Q: What does GGA-PBEsol give for Ba2ZrTiO6 in P4/mmm, No. 123?
A: The volume is 13.6 Å³/atom.

Task: estimate the GGA-PBE result for TiTaW2N4 in P3m1, No. 156 (at 1.5 gigapascals).
Answer: volume 12.2 Å³/atom

As measured, ZnSe (P63mc) has a volume of 22.39 Å³/atom (diffraction).
Task: estimate the GGA-PBEsol result for 2H-ZnSe.
Answer: volume 22.4 Å³/atom

Task: estimate the GGA-PBEsol result for HgMg2STe2 in P3m1.
Answer: volume 29.9 Å³/atom

Task: estimate the PET-OMat-S (machine-learned potential) result for gamma′-Fe4C in Pm-3m (+2% biaxial strain in the (001) plane).
Answer: volume 10.9 Å³/atom

Q: What does GGA-PBEsol give for CaCuO2 in P4/mmm?
A: The volume is 11.5 Å³/atom.

Q: What does r²SCAN give for MgZnO2 in P-3m1, No. 164 (+2.4% uniaxial strain parallel to [11-20])?
A: The volume is 9.6 Å³/atom.

Q: What does LDA give for HfTiO4 in I-4m2 (at 12 GPa)?
A: The volume is 11.7 Å³/atom.

Q: What does GGA-PBE give for TaZrN2 in P-6?
A: The volume is 12.5 Å³/atom.

Task: estimate the GGA-PBEsol result for Pb2BiNbO6 in P4/mmm, No. 123.
Answer: volume 15.0 Å³/atom

Measurements on Te (P3221) find a volume of 33.94 Å³/atom (diffraction).
Q: What does PBEsol+D3 give for trigonal Te?
A: The volume is 30.9 Å³/atom.

Task: estimate the GFN1-xTB (tight binding) result for Ga3AlPAs3 in Cm (+1.6% biaxial strain in the (010) plane).
Answer: volume 23.5 Å³/atom

Q: What does revPBE give for CaHfO2F2 in R3m, No. 160?
A: The volume is 12.9 Å³/atom.

Q: What does PET-OMat-S (machine-learned potential) give for CuPt-ordered InGaAs2 in R3m, No. 160 ((0001) biaxial strain, ε = +0.8%)?
A: The volume is 27.1 Å³/atom.

Task: estimate the PET-OMat-S (machine-learned potential) result for InBGe in P63/mmc, No. 194.
Answer: volume 19.3 Å³/atom

Experiment gives VO2 (P42/mnm) a volume of 9.77 Å³/atom (diffraction).
Task: estimate the GGA-PBEsol result for rutile VO2 in P42/mnm.
Answer: volume 9.6 Å³/atom

Q: What does LDA give for In2GaAs3 in P3m1?
A: The volume is 25.8 Å³/atom.

Experimentally, IrMn (P4/mmm) has a volume of 13.53 Å³/atom (diffraction).
Task: estimate the SevenNet-0 (machine-learned potential) result for IrMn in P4/mmm, No. 123 (remark: not the ground state).
Answer: volume 13.0 Å³/atom

Q: What does GGA-PBEsol give for CoPt2Ni in Cmmm, No. 65 (remark: not the ground state)?
A: The volume is 12.8 Å³/atom.

Q: What does GGA-PBEsol give for Si5Ge3Sn2 in R3m, No. 160 (-1.2% uniaxial strain parallel to [0001])?
A: The volume is 23.3 Å³/atom.

Task: estimate the GGA-PBE result for Zn5S2SeTe2 in C222, No. 21.
Answer: volume 24.4 Å³/atom

Q: What does MACE-MPA-0 (machine-learned potential) give for HgZnGaSb2 in P2/m (at 4 GPa)?
A: The volume is 24.5 Å³/atom.

Q: What does GGA-PBEsol give for SrMg2N2 in P4mm, No. 99 (-0.5% uniaxial strain parallel to [100])?
A: The volume is 16.1 Å³/atom.

Q: What does PBE+D3(BJ) give for W4S3Se5 in P3m1, No. 156?
A: The volume is 18.9 Å³/atom.